compound; symmetry; case; method; remark; result; experiment
ordered Si0.5Ge2.5N4; No. 6; +2.4% biaxial strain parallel to (001); DFT (LDA); -; electron effective mass 0.28 electron masses; -
ordered PbSe0.5Te0.5; No. 74; -; PET-MAD-S 1.6 (machine-learned potential); -; energy relative to the R-3m order 13.84 meV/atom; -
HfSn3Se8; R-3m; -; MACE-MPA-0 (machine-learned potential); -; bulk modulus 28 GPa; -
PtPdTe4; No. 12; -1.6% biaxial strain parallel to (001); DFT-PBEsol; -; "lattice constant a 12.18 Å; lattice constant b 3.973 Å; lattice constant c 7.065 Å; density 9.488 g/cm³; mean distance to the nearest neighbour 2.686 Å; shortest distance from Pd to its first shell of neighbours 2.692 Å"; -
HfN; P63/mmc; -; DFT-PBE; -; "elastic constant C33 562.3 GPa; elastic constant C44 134.5 GPa; Poisson's ratio (Hill average) 0.230; longitudinal speed of sound in a polycrystal 5.993 km/s; transverse speed of sound in a polycrystal 3.550 km/s; elastic Debye temperature 517.1 K"; "HfN (Fm-3m): Poisson's ratio = 0.28 (sound velocity); HfN (NaCl type, Fm-3m): Debye temperature = 291 K (298 K, diffraction, X-ray Debye-Waller factors)"
MnFe2; No. 164; -3% biaxial strain parallel to (0001), zero out-of-plane strain; MEAM (force field); -; "energy relative to the unstrained cell 27.05 meV/atom; mean in-plane stress, positive in tension -13.04 GPa"; -
Cd2Zn3Se4Te; No. 44; +1.5% biaxial strain parallel to (001); DFT-PBE; -; volume 27 Å³ per atom; -
ordered Sn0.5Ge0.5; No. 186; -; MACE-MPA-0 (machine-learned potential); -; bulk modulus 53 GPa; -
ordered MgS0.5Se0.5; No. 123; uniaxial strain ε = +0.75% along [110]; DFT (r2SCAN); -; lowest optical phonon at the zone centre (negative if imaginary) 101.3 cm⁻¹; -
SbSI; No. 62; uniaxial strain ε = +1.5% along [001]; PBE+D3(BJ); doubtful; hole mass (harmonic mean over directions) 0.573 m_e; -
YB6; Pm-3m; -; DFT (LDA); -; density of states within about 0.2 eV of the Fermi level 0.121 states/eV per atom; -
FeNi3S8; No. 148; -; LDA (VWN); -; density of states within about 0.4 eV of the Fermi level 0.684 states/eV per atom; -
CdMnSe2; No. 6; +2% biaxial strain parallel to (100); DFT (LDA); doubtful; hole mass (harmonic mean over directions) 0.358 m_e; -
LiCa3MgB3N6; No. 166; -; DFT-PBEsol; -; volume 12 Å³ per atom; -
La2LuAlO6; No. 12; -; r²SCAN+rVV10; -; electron effective mass 1.04 electron masses; -
cubic AlN; No. 216; +2.25% biaxial strain parallel to (111); HSE06@PBE; -; theoretical smallest direct gap 4.967 eV; AlN (F-43m): smallest direct gap = 5.93 eV (film, spectroscopic ellipsometry)